revPBE+D3 run on GdB₆ (Pm3̄m, No. 221) finished: spin magnetic moment of Gd = 6.78 μ_B [measured: ordered moment 6.9 μB (for Gd, neutron diffraction)]
BEEF-vdW run on cubic Laves phase Ir₂Gd finished: spin magnetic moment of Gd = 6.98 μ_B
rVV10 run on B2 RhGd finished: spin magnetic moment of Gd = 6.96 μ_B, spin magnetic moment of Rh = 0.11 μ_B
vdW-DF2 run on ScGdS₃ (Pnma, No. 62) finished: spin magnetic moment of Gd = 6.88 μ_B
DFT-PBEsol run on PtGd (Pnma, No. 62) finished: spin magnetic moment of Gd = 6.96 μ_B
DFT-r2SCAN run on PdGd (Cmcm, No. 63) finished: spin magnetic moment of Gd = 7.14 μ_B
r2SCAN+D3 run on Ba3Gd2P4S16 (Pbcn) finished: spin magnetic moment of Gd = 6.97 μ_B
DFT-r2SCAN run on C15 Fe₂Gd (Fd3̄m, No. 227) finished: spin magnetic moment of Gd = 7.63 μ_B, spin magnetic moment of Fe = 2.62 μ_B
DFT-r2SCAN run on AgGdGe (P6̄2m, No. 189) finished: spin magnetic moment of Gd = 7.09 μ_B
r2SCANh run on Rh₂GdSi₂ (I4/mmm, No. 139) finished: spin magnetic moment of Gd = 7.18 μ_B
r2SCAN+D4 run on In₃Gd (Pm3̄m, No. 221) finished: spin magnetic moment of Gd = 7.22 μ_B
HSE06+D3 run on GdRu2 (P63/mmc) finished: spin magnetic moment of Gd = 7.19 μ_B, spin magnetic moment of Ru = 0.73 μ_B
r2SCAN+D4 run on Ag₂Gd (I4/mmm, No. 139) finished: spin magnetic moment of Gd = 7.14 μ_B
r2SCAN0 run on Ba2GdInSe5 (Cmc21) finished: spin magnetic moment of Gd = 7.02 μ_B
PBE0 run on GdFe3(BO3)4 (R32) finished: spin magnetic moment of Gd = 6.91 μ_B, spin magnetic moment of Fe = 4.07 μ_B
vdW-DF2 run on C15 Rh₂Gd finished: spin magnetic moment of Gd = 6.97 μ_B